vdW-DF-cx predicts that a nanosheet of CoSBr (Pmmn, No. 59) (layer number N = 1) has a theoretical band gap of 0.00 eV.
WC gives the (010) facet of SnSi2 (Imm2, No. 44) (18.6 Å layer with hydrogen surface passivation) a theoretical band gap of 0.44 eV.
LAK gives the (110) surface of TaP (I41md) (5.9 Å film) (remark: doubtful: so small a gap may close between the k-points) a theoretical band gap of 0.04 eV. In experiments on bulk TaP (I41md), the band gap is 0 eV (metallic, no gap).
rev-vdW-DF2 gives BaPbSn2F8 (C2/m, No. 12) a theoretical band gap of 3.93 eV.
DFT (PBE) gives NaHgH3 (Pm-3m, No. 221) a theoretical band gap of 0.00 eV.
DFT (PBEsol) predicts that β-tin Si (I41/amd) has a theoretical band gap of 0.00 eV. When Si (phase not stated) is measured, the band gap is 1.17 eV (minimum gap).
r2SCAN+D4 gives Ga4AlPAs4 (Imm2, No. 44) a theoretical band gap of 1.43 eV.
HSE06@PBE gives the (11-20) facet of hexagonal zinc telluride (P63mc, No. 186) (4.4 Å thick) a theoretical band gap of 3.46 eV. Experimentally, ZnTe (P63mc) has an optical gap of 3.13 eV (nanostructure, 1.5 nm, (11-20) face, UV-Vis absorption).
DFT (PBEsol) gives the (001) facet of niningerite (magnesium sulphide) (15.5 Å thick) a theoretical band gap of 2.76 eV.
DFT (PBEsol) gives La4HfTi3O14 (R-3m) a theoretical band gap of 3.00 eV.
DFT (PBE) gives the (111) facet of CuNi3 (Pm-3m, No. 221) (10.1 Å thick) a theoretical band gap of 0.00 eV.
DFT (PBE) predicts that the (110) facet of chalcopyrite copper aluminum telluride (6.5 Å thick) has a theoretical band gap of 0.29 eV. Experiment gives bulk CuAlTe2 (I-42d) a band gap of 2.06 eV (approximate).
HSE06 hybrid DFT predicts that the (11-20) facet of Al2PAs (P3m1, No. 156) (9.9 Å thick) has a theoretical band gap of 2.36 eV.
PBE0@PBE predicts that In2Ga2MgCdO8 (Pm, No. 6) has a theoretical band gap of 3.54 eV.
DFT (PBE) predicts that the (100) surface of θ-Al2O3 (C2/m) (5.8 Å film) has a theoretical band gap of 4.14 eV. In the lab, bulk Al2O3 (θ, C2/m) shows a band gap of 7.4 eV.
PBE+D3(BJ) gives a sheet of Ti3SnS8 (P-3m1) (1 layer) a theoretical band gap of 0.00 eV.
HSE06@PBE gives W3MoS6Te2 (Pm) a theoretical band gap of 1.11 eV.
DFT-LDA predicts that a (110) film of Au (about 9 Å thick) has a theoretical band gap of 0.00 eV.
MS2 predicts that the (110) facet of rock-salt cesium chloride (Fm-3m, No. 225) (14.6 Å thick) has a theoretical band gap of 4.87 eV. In the lab, bulk CsCl (Pm-3m) shows a band gap of 8.3 eV.
HSE06@PBE gives the (110) facet of zinc-blende ZnSe (F-43m, No. 216) (14.2 Å thick) a theoretical band gap of 2.53 eV. Experimentally, bulk ZnSe (F-43m) has a band gap of 2.82 eV.
DFT-LDA gives the (010) surface of Al2B3P5 (Cm) (3.4 Å film) a theoretical band gap of 1.49 eV.
PBE+D3(BJ) predicts that the (11-20) facet of In2NP (P3m1, No. 156) (3.8 Å thick) has a theoretical band gap of 1.62 eV.
HSE06 hybrid DFT gives GaAlO3 (Cm, No. 8) a theoretical band gap of 5.04 eV. Experiment gives GaAlO3 (alloy, R-3c) a band gap of 6.45 eV (film, XPS energy-loss onset).
PBEsol+D3(BJ) predicts that the (111) facet of cubic strontium fluoride (16.9 Å thick) has a theoretical band gap of 6.32 eV.
revPBE predicts that the (010) surface of IrPtGeSi (P21/m) (5.4 Å film) has a theoretical band gap of 0.00 eV.
PW91 predicts that Cs3BiSbBr9 (P3m1) has a theoretical band gap of 2.37 eV.
HSE06@PBE predicts that the (001) facet of rock-salt rubidium fluoride (Fm-3m, No. 225) (8.6 Å thick) has a theoretical band gap of 6.79 eV. Measurements on bulk RbF (cubic NaCl, Fm-3m) find a band gap of 10.0 eV.
DFT (PBEsol) gives the (11-20) surface of CuPt-ordered InAlP2 (R3m) (10.1 Å film) a theoretical band gap of 1.08 eV. Experiment gives Al0.5In0.5P (alloy, F-43m) a smallest direct gap of 2.69 eV (film, 5 K).
r2SCANh gives the (010) facet of hafnium orthosilicate (Cmmm, No. 65) (6.5 Å thick) a theoretical band gap of 3.53 eV. Measurements on bulk HfSiO4 (amorphous) find a band gap of 6.0 eV.
DFT (PBEsol) gives the (100) facet of CsCNS (Pnma, No. 62) (12.3 Å thick) a theoretical band gap of 4.19 eV.
DFT-LDA gives the (110) facet of LaNi2SiGe (I4mm, No. 107) (8.2 Å thick) a theoretical band gap of 0.00 eV.
rSCAN predicts that the (101) facet of KInTe2 (I4/mcm, No. 140) (11.4 Å thick) has a theoretical band gap of 1.54 eV.